DFT results

Task: estimate the PET-OMAD-S (machine-learned potential) result for rock-salt CdS (under uniaxial strain of +3% in the [001] direction).
Answer: V/N 20.0 A^3/atom
Experimentally, unstrained CdS (F-43m) has a volume of 24.81 Å³/atom (diffraction).

Q: What does PET-MAD-S 1.6 (machine-learned potential) give for BaB2HfO6 (#148)?
A: The V/N is 13.0 A^3/atom.
Experimentally, BaB2HfO6 (R3c) has a volume of 13.00 Å³/atom (295 K, diffraction).

Task: estimate the BEEF-vdW result for HfZrTiSe6 (#149) (at 2 GPa).
Answer: DOS within ~0.2 eV of EF 0.132 states/eV per atom

Q: What does r2SCAN+D3(BJ)-ATM give for LiLa2AuO2Se2 (#115)?
A: The E_f is -2.43 eV per atom.

Q: What does MS2 give for TiNb2Si2 (#127)?
A: The E_f is -0.72 eV per atom.

Q: What does DFT (LDA) give for K2MgSnS4 (#121)?
A: The calculated direct gap Eg,dir is 2.369 eV.

Q: What does SCAN+rVV10 give for NaAlSiO4 (#82)?
A: The effective mass of electrons is 0.48 m_e.

Task: estimate the DFT-r2SCAN result for CdZnSnSe4 (I-4) (+2% biaxial strain in the (001) plane, other dimensions held).
Answer: strain energy 4.876 meV/atom and half-trace of the in-plane stress tensor (compression negative) 1.361 GPa